Simulation summary

When LaY2O4 (space group No. 63) is calculated with HISS, the mean atomic volume is 15 A^3/atom.

We ran PBEsol on YZnSn (space group No. 194) and found that its mean density of states in a window of roughly ±0.2 eV centred on EF is 0.452 states/eV per atom.

We ran PET-OMAD-S (machine-learned potential) on MgCdHg2Te4 (space group Pmm2) (remark: without LO-TO splitting) and found that its highest-frequency Γ mode without LO–TO splitting is 241 cm^-1.

When Mo6Pt7 (space group R-3m) is calculated with PBEsol, the mean density of states in a window of roughly ±0.4 eV centred on EF is 0.886 states/eV per atom.

When Mn23C6 (space group No. 225) is calculated with r2SCAN (remark: doubtful), the mean density of states in a window of roughly ±0.4 eV centred on EF is 0.699 states/eV per atom, the spin polarization P close to the Fermi level is 6.24 % and the largest local spin magnetic moment μ_spin is 3.489 μ_B.

When Ta2Pt9Ni (space group P4/mmm) is calculated with r2SCAN, the computed bandgap is 0.0 eV.

When Al2Mo2AgCu3 (space group No. 99) is calculated with PET-OMat-S (machine-learned potential), the K0 is 151 GPa.

When MgSb2O6 (space group P-421m) (on the lattice of MgBi2O6) is calculated with PBEsol, the K0 is 78 GPa.

We ran r2SCAN on Ag5F4Cl (space group I4/m) and found that its computed bandgap is 0.3 eV.

When TiPtAu (space group No. 107) is calculated with SevenNet-0 (machine-learned potential), the mean atomic volume is 16 A^3/atom.

We ran PBEsol on Ti3Nb3Au2 (space group No. 155) and found that its ΔEf is -0.3 eV/atom.

When Mn2TiS4 (space group Cm) (+1.6% biaxial strain in the (001) plane) is calculated with SOGGA, the net spin moment is 1.3 μ_B/atom.

When Au3Zn (space group Immm) is calculated with MACE-MPA-0 (machine-learned potential), the modulus of rigidity (Hill average) is 18.48 GPa, the Hill-averaged Young's modulus is 52.77 GPa, the νH is 0.428, the polycrystalline longitudinal sound velocity is 3.054 km/s, the transverse wave speed cT in a polycrystalline solid is 1.083 km/s and the elastic Debye temperature θD is 141.7 K.

When CsKAu2Cl8 (space group No. 5) (+4.5% shear strain between [010] and [001]) is calculated with WC (remark: doubtful), the hole effective mass (harmonic mean over directions) is 6.628 m0.

We ran LDA on C6N4 (space group P21/c) and found that its computed bandgap is 1.5 eV.

When La4NiPt3Sn2 (space group No. 8) (+1% biaxial strain in the (010) plane) is calculated with r2SCAN, the reflectance at 589 nm is 49.76 %, the refractive index at 589 nm is 3.008, the k at 589 nm is 2.808, the refractive index at 193 nm is 1.205 and the k at 193 nm is 2.112.

When Ba2CaMoO6 (space group No. 12) is calculated with HSE06, the mean atomic volume is 15 A^3/atom. Experiment gives Ba2CaMoO6 (Fm-3m) a volume of 14.71 Å³/atom (diffraction).

We ran MVS on Hf3PtS4Te4 (space group P2/m) (+3% biaxial strain in the (100) plane) and found that its mean density of states in a window of roughly ±0.4 eV centred on EF is 0.223 states/eV per atom.

We ran r2SCAN on La4Y3AlO12 (space group No. 2) (+2.4% biaxial strain in the (100) plane) and found that its elastic strain energy is 10.46 meV per atom and its mean in-plane stress σ∥ (positive = tensile) is 4.993 GPa.

When cesium hexabromotantalate(V) (space group No. 12) is calculated with HSE06, the mean atomic volume is 42 A^3/atom.

We ran PBEsol on Tl3SeO3F3 (space group No. 146) (on the lattice of Tl3TeO3F3) and found that its optical transition energy (median) is 6.268 eV.

We ran HSE06 on HgGeTeO6 (space group No. 149) and found that its computed minimum direct band gap is 3.177 eV.

When Sr2RuS4 (space group No. 139) (at 4 GPa) is calculated with PBEsol+DMFT, the computed bandgap is 0.0 eV.

We ran MS1 on InAl5P2As4 (space group P3m1) (at 0.5 GPa) and found that its hole effective mass (harmonic mean over directions) is 0.290 m0.

We ran PBEsol on Mg2ZrNi4Ge (space group No. 123) and found that its wavenumber of the lowest-lying optical phonon at the Brillouin zone centre (negative if imaginary) is 69.71 cm^-1.

When IrCuAl2 (space group No. 67) is calculated with rMS-RPBEl, the mean density of states in a window of roughly ±0.2 eV centred on EF is 0.080 states/eV per atom.

When La6TiNbBi10 (space group No. 162) (-1% biaxial strain in the (0001) plane) is calculated with PET-OMAD-S (machine-learned potential), the elastic strain energy is 1.907 meV per atom and the mean in-plane stress σ∥ (positive = tensile) is -1.083 GPa.

We ran rSCAN on TiVMo2N4 (space group P3m1) (on the lattice of ZrVMo2N4) and found that its mean density of states in a window of roughly ±0.2 eV centred on EF is 0.493 states/eV per atom.

When LiNbO3-type zinc metagermanate (space group No. 161) (-2.4% biaxial strain in the (11-20) plane) is calculated with r2SCAN, the optical transition energy (median) is 10.80 eV, the elastic strain energy is 15.26 meV per atom and the mean in-plane stress σ∥ (positive = tensile) is -10.67 GPa.

When Nb3Ru3Ge2Si (space group No. 157) is calculated with rVV10, the mean density of states in a window of roughly ±0.2 eV centred on EF is 0.612 states/eV per atom.

We ran LDA on Ta2Cr3C2N3 (space group No. 156) and found that its mean density of states in a window of roughly ±0.2 eV centred on EF is 0.256 states/eV per atom.

We ran PBEsol on USn (space group No. 166) (+0.8% uniaxial strain along [0001]) and found that its net spin moment is 1.0 μ_B/atom.